First-principles data

B$_2$C$_2$Y (P4/mbm, no. 127) | r2SCAN | N(E) within ~0.4 eV of E$_F$ 0.167 states/eV per atom | Voigt–Reuss–Hill shear modulus 129.6 GPa | Hill Young's modulus E$_H$ 314.7 GPa | C$_{11}$ 523.7 GPa | C$_{12}$ 215.5 GPa | C$_{13}$ 39.14 GPa; vs experiment: shear modulus = 87 GPa (polycrystal), Young's modulus = 207 GPa (polycrystal)
Hf$_3$MoN$_6$Ti$_2$ (P$\bar{6}$2m, no. 189) | PBEsol | N(E) within ~0.4 eV of E$_F$ 0.347 states/eV per atom
Eu3Zn6As4P2 (C2/m) | PBEsol (remark: doubtful) | N(E) within ~0.4 eV of E$_F$ 0.541 states/eV per atom | DOS spin polarization near E$_F$ 75.20 %
MoNbSe$_4$, 2D sheet | rSCAN | N(E) within ~0.4 eV of E$_F$ 0.526 states/eV per atom
CoGeTi (P31m, no. 157) | LDA | N(E) within ~0.4 eV of E$_F$ 0.792 states/eV per atom | largest on-site spin moment 0.001 Bohr magnetons
Pt5ZnP (P4/mmm), S substituting for P, 1 in 4 | PBE | N(E) within ~0.4 eV of E$_F$ 0.383 states/eV per atom
Zr4C3N (R-3m), neutral C vacancy (site 2 of 2), 32-atom cell | LDA | N(E) within ~0.4 eV of E$_F$ 0.243 states/eV per atom
AgAuMg$_5$Zn$_5$ (Pm, no. 6) | SCAN (remark: doubtful) | N(E) within ~0.4 eV of E$_F$ 0.305 states/eV per atom
AuIrMo$_6$ (Pm$\bar{3}$, no. 200), Pt$_{Au}$, 1-in-4 replacement | RPBE (remark: doubtful: the average over energy may be far from the value at the Fermi level itself, and can even change the other way) | N(E) within ~0.4 eV of E$_F$ 1.061 states/eV per atom
Si$_3$Sn (P2$_1$/m, no. 11), Ga$_{Sn}$, 1-in-8 replacement | AM05 | N(E) within ~0.4 eV of E$_F$ 0.141 states/eV per atom
CGe$_3$Si$_4$ (P$\bar{4}$3m, no. 215) | LDA | N(E) within ~0.4 eV of E$_F$ 0.106 states/eV per atom | mixing energy relative to SiGe and SiC in the F$\bar{4}$3m structure 264.0 meV atom⁻¹
CaPt$_5$ (P6/mmm, no. 191) | WC | N(E) within ~0.4 eV of E$_F$ 0.664 states/eV per atom
N$_6$Nb$_4$TaV (P$\bar{6}$, no. 174) | LDA | N(E) within ~0.4 eV of E$_F$ 0.215 states/eV per atom | mixing energy relative to Ta$_5$VN$_6$ and Nb$_5$VN$_6$ in the P$\bar{6}$ structure 1.006 meV atom⁻¹
NbWSSe3 (P3m1) | vdW-DF2 (remark: doubtful) | N(E) within ~0.4 eV of E$_F$ 0.412 states/eV per atom
Fe$_2$PdPt (Cmmm, no. 65) | LDA | N(E) within ~0.4 eV of E$_F$ 0.788 states/eV per atom | DOS spin polarization near E$_F$ -44.91 % | largest on-site spin moment 2.815 Bohr magnetons
Bi$_5$Na$_2$Sn (I4/mmm, no. 139) | WC | N(E) within ~0.4 eV of E$_F$ 0.529 states/eV per atom
TiW3Ge8 (Pm) | PBE+rVV10L | N(E) within ~0.4 eV of E$_F$ 0.330 states/eV per atom
Ge$_2$Si$_4$Ti$_3$ (C222, no. 21) | PBEsol | N(E) within ~0.4 eV of E$_F$ 0.441 states/eV per atom
CoNi$_3$Si$_8$ (Cmmm, no. 65), As$_{Si}$ (next to 2 Co, 2 Ni and 6 Si), 12.5% As doping | AM05 | N(E) within ~0.4 eV of E$_F$ 0.288 states/eV per atom
WTaS3Se (P3m1), neutral S-on-Ta antisite (next to 6 S), 36-atom cell | rVV10 | N(E) within ~0.4 eV of E$_F$ 0.282 states/eV per atom
C$_3$MoW$_2$ (P$\bar{6}$m2, no. 187), P$_{C}$ (next to 6 W), 1-in-12 replacement | r2SCAN | N(E) within ~0.4 eV of E$_F$ 0.154 states/eV per atom
ThAgPO (P4/nmm), neutral F interstitial, 32-atom cell | PBEsol | N(E) within ~0.4 eV of E$_F$ 0.191 states/eV per atom
Rh3Pb2Se2 (R-3m), neutral Pb vacancy (8-fold site), 28-atom cell | PBEsol (remark: doubtful: the average over energy may be far from the value at the Fermi level itself, and can even change the other way) | N(E) within ~0.4 eV of E$_F$ 0.521 states/eV per atom
SnSiGe2 (P3m1), Ta substituting for Sn, 1 in 9 | PBE | N(E) within ~0.4 eV of E$_F$ 0.182 states/eV per atom
AlB2-type B$_2$Y | SCAN | N(E) within ~0.4 eV of E$_F$ 0.289 states/eV per atom
WMo7N8 (Pmm2), P substituting for N (site 3 of 4), 12.5% P | WC | N(E) within ~0.4 eV of E$_F$ 0.441 states/eV per atom
ScAgGe (P31m), neutral Ag-on-Ge antisite (next to 3 Ag and 6 Sc), 27-atom cell | rev-vdW-DF2 | N(E) within ~0.4 eV of E$_F$ 0.417 states/eV per atom
Ge$_3$SiSn$_2$ (P3m1, no. 156), P$_{Ge}$ (next to 1 Si and 3 Sn), 1-in-12 replacement | PBEsol | N(E) within ~0.4 eV of E$_F$ 0.159 states/eV per atom
NbWS2Se2 (P3m1), neutral Se-on-W antisite, 24-atom cell | PBE+D3(BJ) | N(E) within ~0.4 eV of E$_F$ 0.510 states/eV per atom
Zr4CrN5 (Immm) | PBEsol | N(E) within ~0.4 eV of E$_F$ 0.340 states/eV per atom | DOS spin polarization near E$_F$ 0.73 % | largest on-site spin moment 2.201 Bohr magnetons
GeSi$_4$Sn (Cm, no. 8), In$_{Si}$ (site 3 of 8), 1-in-24 replacement | PBE (remark: doubtful) | N(E) within ~0.4 eV of E$_F$ 0.104 states/eV per atom
CGe$_3$Si$_2$ (P3m1, no. 156), Al$_{Ge}$ (next to 3 Ge and 1 Si), 1-in-12 replacement | PBEsol | N(E) within ~0.4 eV of E$_F$ 0.131 states/eV per atom